DFT results

crystal; symmetry; theory; E_f [eV/atom]; observed
Ti7Pd9Sb9; P-4n2; r²SCAN; -0.65; -
CuB6Se2; C2/c, No. 15; r²SCAN; -0.21; -
Hf2ON2; P1, No. 1; r²SCAN; -2.47; -
MgHf4S8; F-43m, No. 216; r2SCAN+rVV10; -1.76; -
Os4GaGe3; R3, No. 146; r2SCAN+rVV10; 0.08; -
titanium oxydifluoride; P4bm, No. 100; r2SCANh; -3.53; -
RhGe; Cmcm; r²SCAN; -0.23; RhGe (Pnma): formation enthalpy -113.8 kJ/mol (direct synthesis calorimetry)
RuIr2ZnGa2Ge2; Pnn2; r²SCAN; -0.37; -
Ca2LuCu2Si2S; R-3m, No. 166; r²SCAN; -1.03; -
La2HfTiO7; Ima2; r²SCAN; -3.71; -
Sc2SCl2; P-3m1; r2SCAN+rVV10; -2.28; -
HgIn2Te4; P2_12_12_1, No. 19; r2SCAN+rVV10; -0.37; -
Rb2PdGe2S6; Immm, No. 71; rev-vdW-DF2; -0.65; -
Ag7CuI8; F-43m; r2SCAN+rVV10; -0.23; -
WRh2; Cmcm; r²SCAN; -0.21; -
orthorhombic bismuth niobate; -; r²SCAN; -2.30; -
CsGaTe2; C2/c, No. 15; r2SCAN+rVV10; -0.86; -
Sn6GeO8; F-43m, No. 216; r²SCAN; -1.45; -
PdHgTl2; P42/mnm; r²SCAN; -0.10; -
LuCuO3; Pnma, No. 62; r2SCAN+U+rVV10; -2.28; -
Ca3Be3Te2O12; Ia-3d, No. 230; r²SCAN; -2.44; -
Pb4TeF6; R-3m; r2SCAN+rVV10; -2.15; -
ThCoSi; P6_3/mmc, No. 194; r²SCAN; -0.61; -
MgIn2I4; P4_2/mbc, No. 135; r²SCAN; -0.76; -
Mg5In; Cmcm; optB86b-vdW; -0.03; -
YBiZrO4Cl2; I4mm; r2SCAN+rVV10; -2.90; -
bismuth oxysulfide; Pnnm, No. 58; HSE; -0.89; -
Ni2Al; Fm-3m, No. 225; GGA-PBEsol; -0.05; -
CuAlSi2P4; Pc; HSE; -0.39; -
V6Si5; Ibam, No. 72; r²SCAN; -0.57; formation enthalpy -542 kJ/mol, or -0.511 eV/atom (298 K, Knudsen effusion mass spectrometry)
Bi2PoO2; I4/mmm, No. 139; r²SCAN; -0.88; -
K3Ni2SbO6; P6_322, No. 182; r2SCAN+U; -1.61; -